Within r2SCAN, Al2SiSe in I-42d, no. 122 is found to have a lattice contribution to the thermal conductivity along a at 300 K (Boltzmann transport, r2SCAN functional) of 18.44 W/m-K, a r2SCAN lattice thermal conductivity κL in the b direction at 300 K from the phonon Boltzmann equation of 18.44 W/m-K, a c-axis lattice thermal conductivity at 300 K from the Boltzmann transport equation with r2SCAN of 17.42 W/m-K, a cutoff MFP giving half of the total lattice thermal conductivity at 300 K by the BTE with the r2SCAN meta-GGA of 118.7 nm, a r2SCAN-BTE orientationally averaged lattice thermal conductivity at 300 K in the isotopically pure limit of 18.95 W/m-K and a proportion of heat-carrying phonon scattering due to four-phonon interactions in an r2SCAN BTE calculation at 300 K of 7.6 %.

Within r2SCAN, PbTiB2O6 in R-3, no. 148 is found to have a total magnetic moment per atom of 0.00 Bohr magnetons per atom.

Within HSE06, delafossite LuAgO2 in R-3m is found to have a calculated lowest direct bandgap of 4.37 eV.

a (010)-oriented Ta2Zn3O8 surface in C2/c, no. 15 was studied in r2SCAN, where its surface energy equals 0.94 J/m².

SrMg2N2 in P-3m1 was studied in TASK, where its calculated energy difference ΔEg between the smallest direct and fundamental band gaps in TASK equals 0.30 eV.

Li3Sb in P63/mmc was studied in HSE06+D3, where its volume per atom equals 17.6 Å³/atom. Experimentally, it has a volume of 19.88 Å³/atom (diffraction).

GaAl2P3 in Cc was studied in r2SCAN, where its volumetric mass density equals 2.93 g/cc, its energy above the convex hull of competing phases equals 3 meV per atom and its crystal binding energy relative to isolated atoms equals 4.04 eV/atom.

Within r2SCAN, ZnCN2 in I-42d, no. 122 is found to have a r2SCAN Boltzmann-transport lattice thermal conductivity κl along the best-conducting direction at 300 K of 7.11 W/m-K and a r2SCAN isotope effect P = (κ_pure − κ_nat)/κ_nat on the lattice thermal conductivity at 300 K of 1.3 %.

Within an optimally tuned hybrid (PBE-based, with a spin-orbit correction), GaZnAsS in R3m, no. 160 is found to have a calculated optimally tuned hybrid-functional separation between the lowest direct gap and the fundamental gap of 0.00 eV.

Within r2SCAN, of the electrons alone, at long wavelengths, SnSrTeO6 in P312, no. 149 is found to have an index of refraction of 1.797 and a refractive index anisotropy (Δn) of 0.163.

Within r2SCAN+rVV10, GeSiTe3 in C2/m is found to have a smallest principal value of the conduction-band effective mass tensor of 0.12 m_e, an effective electron mass mn* in the direction of largest mass of 4.30 m_e, an interband spacing to the next-higher band at the electron band edge of 0.39 eV, a minimum energy separation to the next conduction band for states near the CBM of 0.32 eV, an absolute CBM offset between spin channels of 0.00 eV and a mh* along the lightest direction of 0.26 m_e.

Within PBEsol, a (11-20)-oriented AlZnPS surface in R3m, no. 160 is found to have a surface energy of 0.75 J/m².